Calculated properties

Formula; Space group; System; Theory; Volume [Å³ per atom]; measured
RaO; P63/mmc, hexagonal; -; HISS; 22.3; -
pyrite-type PtO2; -; -; DFT (PBEsol); 9.8; -
rock-salt InN; -; -; SOGGA; 12.5; InN (P63mc): volume 15.39 Å³/atom (diffraction)
Cd4HgS3Te2; R3m; -; BEEF-vdW; 30.9; -
cubic BN; -; -; vdW-DF3-opt2; 5.9; volume 5.91 Å³/atom (diffraction)
CsAt; Pm-3m, cubic; -; hybrid DFT (HSE06); 53.3; -
Al2ZnSc3; P4/mmm, tetragonal; -; optPBE-vdW; 19.2; -
ordered SrTe0.25S0.75; Pm-3m, cubic; -; DFT (r2SCAN); 30.4; -
YCoZnAl2; I4mm; -; hybrid DFT (HSE06); 17.3; -
Ag2H6N2IBr; Pm, monoclinic; -; DFT (PBEsol); 14.9; -
SnLi2Na2O4; C2/m, monoclinic; uniaxial strain ε = +1.5% along [100]; DFT (PBEsol); 12.0; -
IrTa3; Pm-3n, cubic; -; DFT-LDA; 16.3; -